{"formula": "CsTi2P2", "sg": "I4/mmm", "xc": "MACE-MPA-0 (machine-learned potential)", "c44 [GPa]": 15.69, "Poisson's ratio (Voigt–Reuss–Hill average)": 0.274, "longitudinal wave speed cL in a polycrystal [km s⁻¹]": 3.865, "shear sound speed (polycrystalline) [km s⁻¹]": 2.155, "Debye temperature from elastic constants [K]": 241.3}
{"formula": "MgCuS2", "sg": "P-4m2", "xc": "DFT-PBE", "average volume per atom [Å3/atom]": 21}
{"formula": "Ta5Hf2C7", "sg": "I4/mmm", "xc": "SevenNet-0 (machine-learned potential)", "remark": "without LO-TO splitting", "maximum zone-center phonon frequency (no LO-TO splitting) [1/cm]": 621}
{"formula": "ordered Sn0.75Si0.25O2", "sg": "Cmmm", "case": "under biaxial strain of +3% in the (100) plane", "xc": "DFT-PBE", "hole effective mass (harmonic mean over directions) [mₑ]": 1.691, "average in-plane stress (tensile positive) [GPa]": 12.63}
{"formula": "Ga3AsSb2", "sg": "I-4m2", "case": "on the lattice of In3AsSb2", "xc": "DFT-PBEsol", "lowest zone-centre optic mode frequency (negative when imaginary) [1/cm]": 56.68}
{"formula": "α-iron sesquioxide", "sg": "R-3c", "case": "spin polarisation off", "xc": "vdW-DF-cx", "density of states N(E) averaged over approximately EF ± 0.4 eV [states/eV per atom]": 1.253, "energy relative to the ferromagnetically initialized state [meV per Fe atom]": 125.0}
{"formula": "WPtTe4", "sg": "P2/m", "xc": "DFT-PBE", "remark": "doubtful: it includes the strain energy of another functional's geometry", "ΔHf [eV atom⁻¹]": 0.0}
{"formula": "ordered Hf0.5Zr0.5O2", "sg": "P4/mmm", "xc": "DFT (LDA)", "lowest zone-centre optic mode frequency (negative when imaginary) [1/cm]": -204.7, "orientationally averaged electronic relative permittivity εr,∞": 5.602, "directionally averaged long-wavelength refractive index": 2.367, "birefringence Δn (ne − no)": 0.000}
{"formula": "V3WSeTe7", "sg": "Pm", "xc": "optB88-vdW", "ΔHf [eV atom⁻¹]": -0.3}
{"formula": "ordered Ga0.4Al0.6Sb", "sg": "Imm2", "case": "under biaxial strain of -1.5% in the (100) plane", "xc": "PET-OMAD-S+D3(BJ) (machine-learned potential)", "elastic strain energy [meV atom⁻¹]": 4.327, "average in-plane stress (tensile positive) [GPa]": -1.635}
{"formula": "germanium", "sg": "C2/m", "case": "1.5 GPa", "xc": "DFT-PBE", "density of states N(E) averaged over approximately EF ± 0.4 eV [states/eV per atom]": 0.413}
{"formula": "Ni3Zr5B", "sg": "P6_3/mcm", "xc": "DFT-PBE", "cell length a [Å]": 7.975, "lattice parameter c [Å]": 5.487}
{"formula": "ordered In0.5Al0.5As", "sg": "P-3m1", "case": "at the lattice parameters of GaAlAs2", "xc": "LDA+SOC", "calculated bandgap [eV]": 0.0}
{"formula": "vanadium(IV) selenide", "case": "free-standing 2D crystal", "xc": "CHGNet 0.3.0 (machine-learned potential)", "remark": "without LO-TO splitting", "maximum zone-center phonon frequency (no LO-TO splitting) [1/cm]": 210}
{"formula": "ordered Sn0.5Si0.5O2", "sg": "P2", "case": "under biaxial strain of +2% in the (001) plane", "xc": "rigid-ion Morse (force field)", "elastic strain energy [meV atom⁻¹]": 1.083, "average in-plane stress (tensile positive) [GPa]": 0.491}
{"formula": "Re2Mo2S7Se", "sg": "P3m1", "xc": "PBE+D3(BJ)", "average volume per atom [Å3/atom]": 17}
{"formula": "Au5HI4", "sg": "I4/mmm", "xc": "PET-OMat-S (machine-learned potential)", "remark": "doubtful: it includes the strain energy of another functional's geometry", "ΔHf [eV atom⁻¹]": 0.0}
{"formula": "SrBiO2I", "sg": "Cmcm", "case": "-1% biaxial strain in the (010) plane", "xc": "SevenNet-0 (machine-learned potential)", "elastic strain energy [meV atom⁻¹]": 1.480, "average in-plane stress (tensile positive) [GPa]": -0.996}
{"formula": "3R-tungsten disulphide", "case": "under biaxial strain of -0.75% in the (0001) plane", "xc": "PBE+D3(BJ)", "hole effective mass (harmonic mean over directions) [mₑ]": 0.655, "elastic strain energy [meV atom⁻¹]": 1.968, "average in-plane stress (tensile positive) [GPa]": -2.330, "measured": "WS2 (single-layer 2H, P63/mmc): hole mass = 0.45 m_e (monolayer, doped, 85 K, ARPES)"}
{"formula": "MnPtNi6", "sg": "Fm-3m", "case": "+2.25% uniaxial strain along [001]", "xc": "DFT-PBEsol", "average volume per atom [Å3/atom]": 11}
{"formula": "Pt2CoFe", "sg": "Pmmm", "xc": "DFT-r2SCAN", "calculated bandgap [eV]": 0.0}
{"formula": "Cu2CsBr3", "sg": "Cmcm", "case": "3 GPa", "xc": "DFT-PBEsol", "εs": 8}
{"formula": "Ti2ZrBaO7", "sg": "Imma", "xc": "DFT (LDA)", "effective mass of electrons [mₑ]": 0.82}
{"formula": "ordered In0.6Al0.4As", "sg": "Cm", "xc": "SevenNet-0 (machine-learned potential)", "lowest zone-centre optic mode frequency (negative when imaginary) [1/cm]": 51.37}